Relaxed structures from a DFT study of Li on In's site in InN (P63mc)

They can include metastable forms and reference structures, such as a clean host or a free molecule. Learned potentials proposed many of the starting structures, and made any amorphous part.

A periodic cell (In35LiN36, charge -2), relaxed in HSE06:
72
Lattice="10.6423 0 0 5.3212 9.2165 0 0 0 11.4437" pbc="T T T"
N 3.555 2.046 2.16
N 7.091 2.045 2.161
N 10.642 2.043 2.163
N 5.324 5.119 2.164
N 8.868 5.121 2.161
N 12.421 5.122 2.161
N 7.098 8.186 2.159
N 10.643 8.189 2.155
N 14.189 8.185 2.16
In 1.736 1.045 2.801
In 5.322 1.025 2.837
In 8.907 1.043 2.804
In 10.645 4.048 2.801
In 3.544 4.091 2.837
In 7.103 4.09 2.838
In 5.323 7.174 2.838
In 8.866 7.164 2.837
In 12.42 7.164 2.837
N 1.792 1.025 5.005
N 5.331 1.026 5.017
N 8.87 1.023 5.006
N 3.559 4.101 5.016
N 7.105 4.1 5.017
N 10.653 4.109 5.004
N 5.33 7.173 5.016
N 8.88 7.173 5.017
N 12.424 7.173 5.017
In 3.55 2.047 5.71
In 7.112 2.046 5.711
In 10.652 2.052 5.686
In 5.332 5.126 5.71
In 8.888 5.121 5.711
In 12.418 5.121 5.71
In 7.106 8.207 5.709
In 10.652 8.197 5.715
In 14.197 8.206 5.711
N 10.644 2.045 7.844
N 3.548 2.046 7.874
N 7.098 2.045 7.876
N 5.324 5.119 7.879
N 8.873 5.115 7.876
N 12.418 5.115 7.875
N 7.096 8.193 7.874
N 10.643 8.189 7.886
N 14.191 8.191 7.876
In 1.754 1.035 8.631
In 5.321 1.028 8.589
In 8.891 1.033 8.63
In 3.545 4.091 8.576
In 7.102 4.091 8.576
In 10.645 4.067 8.633
In 5.324 7.173 8.576
In 8.862 7.161 8.59
In 12.423 7.161 8.589
N 1.785 1.032 10.745
N 8.877 1.029 10.746
N 3.564 4.104 10.742
N 7.099 4.102 10.743
N 10.655 4.097 10.747
N 5.33 7.168 10.742
N 5.33 1.037 10.753
N 8.868 7.165 10.754
N 12.433 7.166 10.753
In 3.509 2.038 11.417
In 7.15 2.036 11.418
Li 10.638 2.05 11.437
In 5.332 5.126 11.429
In 8.917 5.089 11.417
In 12.389 5.09 11.417
In 7.094 8.249 11.416
In 10.649 8.195 11.415
In 14.208 8.246 11.417

A periodic cell (In35LiN36, net moment 2 μB), relaxed in HSE06 with forces of up to 0.12 eV/Å left:
72
Lattice="10.6423 0 0 5.3212 9.2165 0 0 0 11.4437" pbc="T T T"
In 7.062 2.085 0.028
In 12.477 5.127 0.021
In 8.825 5.155 0.024
In 14.211 8.146 0.014
Li 10.87 1.958 0.164
N 10.64 2.05 2.141
N 3.554 2.046 2.158
N 7.092 2.051 2.178
N 5.325 5.12 2.155
N 8.867 5.125 2.175
N 12.425 5.117 2.172
N 7.1 8.191 2.159
N 10.648 8.191 2.152
N 14.194 8.187 2.169
In 1.747 1.041 2.817
In 8.902 1.041 2.824
In 10.642 4.06 2.827
In 5.315 1.018 2.854
In 3.558 4.086 2.853
In 7.093 4.1 2.862
In 5.334 7.167 2.851
In 8.87 7.18 2.853
In 12.413 7.17 2.855
N 1.785 1.023 5.005
N 5.324 1.022 5.022
N 8.872 1.02 5.015
N 3.561 4.094 5.021
N 7.099 4.099 5.024
N 10.649 4.102 5.017
N 5.333 7.166 5.019
N 8.875 7.176 5.021
N 12.42 7.17 5.02
In 3.547 2.044 5.713
In 7.1 2.047 5.693
In 10.656 2.044 5.673
In 5.327 5.123 5.717
In 8.876 5.127 5.694
In 12.427 5.12 5.691
In 7.102 8.204 5.712
In 10.649 8.194 5.717
In 14.199 8.19 5.692
N 3.55 2.045 7.88
N 7.097 2.048 7.867
N 10.653 2.039 7.856
N 5.328 5.117 7.886
N 8.872 5.121 7.868
N 12.427 5.117 7.867
N 7.099 8.196 7.88
N 10.65 8.19 7.889
N 14.196 8.181 7.867
In 8.883 1.024 8.502
In 10.648 4.08 8.503
In 1.775 1.025 8.621
In 5.325 1.026 8.572
In 3.553 4.089 8.568
In 7.105 4.092 8.562
In 5.331 7.169 8.567
In 8.868 7.167 8.573
In 12.423 7.161 8.566
N 8.69 0.919 10.665
N 1.773 1.037 10.748
N 5.333 1.029 10.743
N 3.568 4.092 10.739
N 7.102 4.101 10.736
N 10.648 4.303 10.666
N 5.336 7.165 10.738
N 8.87 7.175 10.742
N 12.424 7.16 10.742
In 3.516 2.034 11.429
In 5.332 5.123 11.431
In 7.091 8.244 11.43
In 10.646 8.195 11.427

A periodic cell (In35LiN36, charge +2), relaxed in DD-RSH-CAM with forces of up to 0.24 eV/Å left:
72
Lattice="10.6423 0 0 5.3212 9.2165 0 0 0 11.4437" pbc="T T T"
N 10.81 1.993 0.861
N 10.709 2.045 1.952
N 3.552 2.036 2.097
N 7.117 2.048 2.119
N 5.331 5.105 2.138
N 8.864 5.103 2.119
N 12.438 5.09 2.121
N 7.099 8.197 2.084
N 10.663 8.174 2.131
N 14.22 8.173 2.119
In 5.343 1.015 2.79
In 3.569 4.084 2.835
In 7.094 4.09 2.839
In 5.342 7.145 2.825
In 12.444 7.145 2.798
In 8.876 7.154 2.785
In 2.142 0.806 3.031
In 8.553 0.816 3.002
In 10.647 4.476 3.001
N 5.348 1.021 4.961
N 3.579 4.083 4.995
N 7.12 4.094 4.995
N 5.36 7.163 4.985
N 8.893 7.172 4.959
N 12.448 7.164 4.966
N 1.81 1.014 5.079
N 8.9 1.018 5.059
N 10.667 4.096 5.061
In 3.617 2.064 5.741
In 7.089 2.069 5.721
In 5.347 5.116 5.697
In 8.854 5.139 5.722
In 12.484 5.133 5.724
In 7.121 8.14 5.742
In 14.228 8.14 5.721
In 10.672 8.188 5.678
In 10.673 2.046 5.763
N 10.661 8.169 7.846
N 3.57 2.025 7.891
N 7.088 2.038 7.857
N 10.668 2.026 7.949
N 5.331 5.1 7.862
N 8.858 5.12 7.858
N 12.453 5.112 7.858
N 14.207 8.14 7.855
N 7.112 8.164 7.889
In 8.83 0.962 8.53
In 10.657 4.149 8.537
In 1.819 0.983 8.553
In 5.346 0.988 8.57
In 3.566 4.082 8.567
In 7.1 4.082 8.565
In 5.333 7.138 8.572
In 12.428 7.149 8.569
In 8.9 7.154 8.576
Li 10.394 2.196 10.463
N 5.347 1.007 10.738
N 8.888 1.007 10.663
N 3.56 4.05 10.738
N 7.107 4.088 10.73
N 10.649 4.106 10.671
N 12.46 7.144 10.737
N 5.367 7.178 10.742
N 8.891 7.166 10.742
In 3.546 1.988 11.348
In 7.138 8.25 11.336
In 7.167 2.028 11.358
In 5.343 5.107 11.411
In 8.91 5.086 11.363
In 12.394 5.074 11.362
In 10.683 8.168 11.394
In 14.222 8.233 11.361

A periodic cell (In35LiN36, charge +1, net moment 1 μB), relaxed in DD-RSH-CAM with forces of up to 0.29 eV/Å left:
72
Lattice="10.6423 0 0 5.3212 9.2165 0 0 0 11.4437" pbc="T T T"
N 10.819 1.96 1.107
N 3.561 2.026 2.092
N 7.104 2.052 2.111
N 5.322 5.11 2.124
N 8.861 5.104 2.109
N 12.425 5.086 2.123
N 7.116 8.177 2.082
N 10.668 8.172 2.119
N 14.218 8.183 2.121
N 10.811 1.982 2.27
In 5.338 1.009 2.792
In 3.562 4.076 2.818
In 7.09 4.095 2.819
In 12.441 7.141 2.795
In 5.345 7.151 2.813
In 8.888 7.151 2.787
In 8.626 0.88 2.944
In 10.629 4.34 2.937
In 2.045 0.852 2.98
N 5.356 1.014 4.963
N 8.905 1.019 5.029
N 3.581 4.078 4.984
N 7.119 4.093 4.98
N 10.672 4.088 5.035
N 5.362 7.162 4.979
N 8.902 7.161 4.959
N 12.452 7.161 4.964
N 1.831 0.999 5.072
In 10.688 2.036 5.728
In 3.613 2.052 5.725
In 7.103 2.061 5.702
In 5.346 5.114 5.687
In 8.87 5.125 5.702
In 12.474 5.125 5.699
In 7.132 8.144 5.727
In 10.676 8.182 5.675
In 14.228 8.154 5.701
N 7.098 2.04 7.844
N 8.865 5.114 7.842
N 12.451 5.112 7.841
N 10.665 8.17 7.843
N 14.21 8.156 7.843
N 3.57 2.026 7.879
N 10.682 2.02 7.9
N 5.33 5.106 7.855
N 7.117 8.169 7.878
In 8.859 0.986 8.536
In 7.103 4.084 8.55
In 10.66 4.121 8.532
In 1.814 0.99 8.576
In 5.348 0.994 8.556
In 3.561 4.082 8.554
In 8.9 7.149 8.563
In 12.437 7.149 8.56
In 5.335 7.15 8.556
N 10.644 4.153 10.646
N 5.328 1.011 10.723
N 8.852 1.01 10.656
N 3.553 4.049 10.727
N 7.098 4.095 10.716
N 12.464 7.15 10.729
N 5.364 7.188 10.729
N 8.882 7.178 10.727
Li 10.317 2.259 10.767
In 3.523 1.984 11.348
In 7.134 8.261 11.339
In 7.141 2.033 11.355
In 5.333 5.115 11.396
In 8.903 5.099 11.356
In 12.389 5.079 11.364
In 10.68 8.171 11.381
In 14.22 8.244 11.364

A periodic cell (In35LiN36, charge -1, net moment 1 μB), relaxed in DD-RSH-CAM with forces of up to 0.13 eV/Å left:
72
Lattice="10.6423 0 0 5.3212 9.2165 0 0 0 11.4437" pbc="T T T"
In 7.06 2.103 0.017
In 14.216 8.133 0.015
Li 10.905 2.209 0.111
N 10.648 2.05 2.163
N 3.559 2.052 2.155
N 7.098 2.056 2.172
N 5.33 5.124 2.157
N 8.877 5.128 2.159
N 12.427 5.126 2.155
N 7.107 8.193 2.159
N 10.651 8.196 2.151
N 14.199 8.189 2.171
In 1.75 1.045 2.811
In 5.319 1.025 2.845
In 8.912 1.048 2.819
In 3.552 4.098 2.838
In 7.111 4.111 2.848
In 10.65 4.064 2.812
In 5.342 7.173 2.848
In 8.875 7.171 2.841
In 12.417 7.165 2.844
N 1.798 1.03 5.004
N 5.33 1.03 5.016
N 8.877 1.029 5.016
N 3.565 4.106 5.015
N 7.112 4.113 5.017
N 10.659 4.115 5.004
N 5.344 7.175 5.017
N 8.885 7.178 5.018
N 12.425 7.173 5.015
In 3.554 2.056 5.71
In 7.104 2.06 5.683
In 10.666 2.063 5.67
In 5.336 5.129 5.71
In 8.896 5.129 5.711
In 12.425 5.123 5.71
In 7.115 8.213 5.711
In 10.656 8.2 5.713
In 14.204 8.195 5.682
N 10.653 2.053 7.844
N 3.551 2.052 7.877
N 7.09 2.056 7.854
N 5.331 5.124 7.88
N 8.881 5.121 7.878
N 12.423 5.118 7.877
N 7.103 8.201 7.877
N 10.651 8.195 7.885
N 14.196 8.182 7.853
In 8.886 1.032 8.471
In 1.766 1.037 8.623
In 5.324 1.032 8.573
In 3.554 4.098 8.573
In 7.11 4.099 8.564
In 10.651 4.081 8.623
In 5.333 7.177 8.564
In 8.87 7.169 8.585
In 12.425 7.164 8.574
N 8.651 0.898 10.632
N 1.782 1.04 10.745
N 5.335 1.039 10.744
N 3.573 4.11 10.742
N 7.112 4.117 10.736
N 10.66 4.098 10.744
N 5.347 7.174 10.735
N 8.876 7.173 10.75
N 12.434 7.17 10.744
In 3.514 2.045 11.416
In 5.341 5.133 11.427
In 8.925 5.106 11.423
In 12.398 5.091 11.417
In 10.651 8.198 11.418
In 7.11 8.251 11.423

A periodic cell (In35LiN36, charge -2), relaxed in DD-RSH-CAM:
72
Lattice="10.6423 0 0 5.3212 9.2165 0 0 0 11.4437" pbc="T T T"
N 3.554 2.046 2.161
N 7.091 2.045 2.161
N 10.641 2.043 2.159
N 5.324 5.118 2.164
N 8.868 5.12 2.161
N 12.421 5.121 2.161
N 7.098 8.186 2.16
N 10.643 8.189 2.156
N 14.188 8.185 2.16
In 1.736 1.045 2.8
In 5.322 1.024 2.837
In 8.907 1.042 2.803
In 10.645 4.047 2.8
In 3.544 4.091 2.837
In 7.103 4.09 2.838
In 5.322 7.174 2.838
In 8.866 7.164 2.836
In 12.42 7.164 2.837
N 1.792 1.025 5.004
N 5.331 1.026 5.018
N 8.871 1.024 5.005
N 3.559 4.102 5.016
N 7.105 4.1 5.018
N 10.654 4.109 5.003
N 5.331 7.173 5.017
N 8.88 7.173 5.017
N 12.424 7.173 5.018
In 3.551 2.048 5.709
In 7.112 2.046 5.71
In 10.652 2.053 5.684
In 5.332 5.126 5.71
In 8.888 5.121 5.71
In 12.418 5.121 5.71
In 7.106 8.207 5.709
In 10.652 8.197 5.715
In 14.197 8.207 5.71
N 10.643 2.044 7.843
N 3.547 2.045 7.875
N 7.097 2.044 7.877
N 5.323 5.118 7.88
N 8.873 5.114 7.877
N 12.417 5.115 7.876
N 7.096 8.193 7.875
N 10.642 8.189 7.887
N 14.191 8.191 7.876
In 1.753 1.035 8.631
In 5.321 1.028 8.588
In 8.891 1.033 8.629
In 3.545 4.091 8.576
In 7.102 4.091 8.576
In 10.645 4.066 8.632
In 5.323 7.172 8.576
In 8.862 7.161 8.59
In 12.423 7.161 8.588
N 1.781 1.035 10.747
N 8.881 1.031 10.748
N 3.565 4.105 10.743
N 7.1 4.103 10.744
N 10.656 4.092 10.749
N 5.33 7.169 10.743
N 5.33 1.038 10.754
N 8.868 7.165 10.755
N 12.434 7.166 10.754
In 3.509 2.038 11.416
In 7.15 2.036 11.417
Li 10.637 2.05 11.437
In 5.332 5.127 11.429
In 8.918 5.089 11.417
In 12.389 5.089 11.416
In 7.094 8.249 11.416
In 10.649 8.195 11.415
In 14.208 8.246 11.417

A periodic cell (In35LiN36, net moment 2 μB), relaxed in DD-RSH-CAM:
72
Lattice="10.6423 0 0 5.3212 9.2165 0 0 0 11.4437" pbc="T T T"
In 7.053 2.089 0.031
In 12.486 5.131 0.025
In 8.818 5.163 0.028
In 14.213 8.136 0.018
Li 10.912 1.933 0.202
N 10.641 2.05 2.143
N 3.553 2.044 2.158
N 7.092 2.05 2.18
N 5.324 5.118 2.155
N 8.867 5.124 2.178
N 12.424 5.115 2.175
N 7.099 8.191 2.16
N 10.647 8.19 2.151
N 14.195 8.186 2.171
In 1.75 1.039 2.825
In 8.902 1.041 2.827
In 10.642 4.06 2.831
In 5.314 1.017 2.853
In 3.559 4.084 2.853
In 7.092 4.1 2.862
In 5.335 7.165 2.851
In 8.87 7.18 2.853
In 12.412 7.169 2.853
N 1.788 1.024 5.01
N 5.325 1.022 5.021
N 8.873 1.022 5.018
N 3.563 4.095 5.021
N 7.1 4.102 5.024
N 10.651 4.104 5.02
N 5.336 7.167 5.02
N 8.878 7.178 5.022
N 12.421 7.172 5.017
In 3.55 2.046 5.713
In 7.098 2.05 5.689
In 10.657 2.046 5.673
In 5.328 5.124 5.718
In 8.876 5.13 5.693
In 12.43 5.123 5.69
In 7.104 8.204 5.713
In 10.651 8.196 5.717
In 14.2 8.188 5.688
N 3.545 2.043 7.881
N 7.091 2.049 7.863
N 10.65 2.037 7.857
N 5.325 5.116 7.888
N 8.868 5.122 7.867
N 12.425 5.116 7.865
N 7.096 8.196 7.881
N 10.648 8.188 7.889
N 14.194 8.177 7.862
In 8.877 1.02 8.484
In 10.645 4.08 8.489
In 1.772 1.024 8.623
In 5.321 1.026 8.569
In 3.55 4.088 8.567
In 7.103 4.091 8.56
In 5.328 7.168 8.566
In 8.866 7.168 8.572
In 12.422 7.16 8.564
N 8.663 0.904 10.65
N 5.332 1.029 10.741
N 3.57 4.091 10.739
N 7.104 4.101 10.736
N 10.648 4.338 10.655
N 5.339 7.165 10.739
N 8.872 7.179 10.741
N 12.425 7.162 10.74
N 1.771 1.038 10.752
In 3.52 2.032 11.427
In 5.332 5.123 11.429
In 7.095 8.242 11.43
In 10.648 8.195 11.426
